With r²SCAN, we obtain for fcc titanium a density of states within about 0.4 eV of the Fermi level of 1.559 states/eV per atom.
Calculations on the v(Si)^0 defect in inverse Heusler Mn2RuSi (F-43m, No. 216) (32 atoms per supercell, pure elements as reference) with PET-OMat-S (machine-learned potential) yield a formation energy of 3.74 eV.
Calculations on the v(O)^0 defect (next to 3 Sn) in SnGeO4 (Pmn21, No. 31) (24-site supercell) with GGA-PBE yield a mean outward shift of the defect site's first shell of neighbours of -0.015 Å and a largest shift of a host atom of 0.143 Å.
With GGA-PBEsol, we obtain for a sheet of Mg3Br4Cl2 (remark: doubtful: the cell and its end members may not have kept one structure) an energy of mixing from MgCl2 and MgBr2 as such sheets of 2.524 meV/atom.
Calculations on a sheet of δ-GaSe (P63mc) (3 layers) with r2SCAN+D3(BJ) yield an electron affinity of 3.71 eV. In experiments on GaSe (phase not stated), the electron affinity is 3.35 eV.
With PBE+D3(BJ), we obtain for antimony tritelluride (C2/m, No. 12) (remark: doubtful) a lattice constant c of 10.44 Å.
Calculations on In2Al5AsSb3P3 (Cm) with GGA-PBEsol yield a mean distance from Sb to its 4 nearest neighbours of 2.682 Å and a mean distance from P to its 4 nearest neighbours of 2.454 Å.
Calculations on Mg2SO (P4/mmm, No. 123) with PET-OMat-S (machine-learned potential) (remark: doubtful: the cell and its end members may not have kept one structure) yield an energy of mixing from MgO and MgS in the Fm-3m structure of 349.3 meV/atom.
With rev-vdW-DF2, we obtain for the Sn(Ge) defect in ThGeTe (I4/mmm, No. 139) (with 25% tin) (remark: doubtful) a density of states within about 0.4 eV of the Fermi level of 0.261 states/eV per atom.
Calculations on the v(Si)^0 defect in ZrGe3Si2N8 (R-3m, No. 166) (28-site supercell) with GGA-PBE (remark: doubtful: the moment doesn't fit the electron count, so bands are partly filled on this k-mesh) yield a net spin moment of the cell of 0.815 μB and a largest spin moment on one atom of 0.222 μB.
With GGA-PBEsol, we obtain for the Sn(Bi) defect (next to 3 Ag, 1 Cu and 10 Li) in Li4AgCuBi2 (R3m, No. 160) (with 12.5% tin) a density of states within about 0.4 eV of the Fermi level of 0.090 states/eV per atom.
With GGA-PBE, we obtain for zinc-blende GaN (F-43m) a calculated band gap of 1.88 eV. Experiment gives it a band gap of 3.3 eV (cubic).
With PBE+D3(BJ), we obtain for the copper indium selenide (11-20) surface (P3m1, No. 156) (8.1 Å thick layer) (remark: doubtful: it includes the strain energy of another functional's geometry) a surface energy of 0.47 J/m2.
With r²SCAN, we obtain for the Sc2InGaN4 (010) surface (P21/m, No. 11) (7.9 Å thick layer) an electron affinity of 3.14 eV.
With rev-vdW-DF2, we obtain for the I(Mo)^0 defect in MoAsI (P63mc, No. 186) (24 atoms per supercell, pure elements as reference) a formation energy of 2.14 eV.
With PET-MAD-S 1.6 (machine-learned potential), we obtain for CaZn2Cu3 (Cmmm, No. 65) a bulk modulus of 82 GPa.
Calculations on the Pt(Co) defect in fcc cobalt metal (sublattice concentration 1/27) with GGA-PBEsol yield a density of states within about 0.4 eV of the Fermi level of 1.130 states/eV per atom, a spin polarisation near the Fermi level of -61.07 %, a net spin moment of the cell of 42.9 μB and a largest spin moment on one atom of 1.671 μB.
Calculations on Fe2PtNi (Pmmm) with GGA-PBEsol yield a density of states within about 0.2 eV of the Fermi level of 0.622 states/eV per atom, a mean Fermi velocity of 4.134 10⁵ m/s, a spin polarisation near the Fermi level of -42.43 % and a largest spin moment on one atom of 2.688 μB.
With GGA-PBEsol, we obtain for the Fe(Ni) defect (next to 3 Au, 1 Cu, 6 Ni and 4 Sn) in Ni4AuCuSn2 (R-3m, No. 166) (sublattice concentration 1/16) a substitution energy of 0.74 eV.
Calculations on a neutral Sc-on-Al antisite in ScAlSb2 (R3m) (28-atom cell) with GGA-PBE yield a mean outward shift of the defect site's first shell of neighbours of 0.137 Å and a largest shift of a host atom of 0.177 Å.
Calculations on NbV (Cmmm, No. 65) with PW91 yield a density of states within about 0.2 eV of the Fermi level of 1.606 states/eV per atom and a mean Fermi velocity of 3.982 10⁵ m/s.
Calculations on cubic boron monoarsenide with LDA yield a volume of 13.3 Å³/atom. In the lab, BAs (F-43m) shows a volume of 13.63 Å³/atom (diffraction).
With r²SCAN, we obtain for gamma-TiCu (P4/nmm, No. 129) a formation energy of -0.15 eV/atom. When it is measured, the formation enthalpy is -22.25 kJ/mol (calorimetry).
Calculations on zinc-blende cuprous bromide with GGA-PBEsol yield a lattice constant a of 5.587 Å, a density of 5.463 g/cm³, a mean distance to the nearest neighbour of 2.419 Å and a mean distance from Br to its 4 nearest neighbours of 2.419 Å. Experimentally, it has a = 5.691 Å (sphalerite, 298 K) and a density of 5.05 g/cm³.
With r2SCAN+D3(BJ), we obtain for the v(Te)^0 defect in TaMoS3Te (P3m1, No. 156) (24 atoms per supercell, pure elements as reference) a formation energy of 2.20 eV.
Calculations on the PbCl2-type thorium(IV) sulfide (001) surface (4.3 Å thick layer) with LDA yield an electron affinity of 4.03 eV.
Calculations on KNaSbNbO6 (F-43m, No. 216) with r²SCAN yield a calculated band gap of 2.84 eV.
With GGA-PBEsol, we obtain for the Ir3Rh (100) surface (I4/mmm, No. 139) (3.8 Å thick layer) a work function of 5.67 eV.
With rev-vdW-DF2, we obtain for a sheet of MoAsBr (R3m) (2 layers) (remark: doubtful) a work function of 6.01 eV.
Calculations on the InGaBi2 (001) surface (P-4m2, No. 115) (9.6 Å thick layer) with GGA-PBEsol yield a surface energy of 0.29 J/m2.
With rigid-ion Morse (force field), we obtain for the (001) facet of cassiterite (stannic oxide) (4.8 Å thick layer) a surface energy of 2.68 J/m2.
Calculations on the H(i)^0 defect in tin monocarbide (I-4m2, No. 119) (-1.5% biaxial strain in the (001) plane, 32-atom supercell) with GGA-PBEsol yield a largest shift of a host atom of 0.590 Å.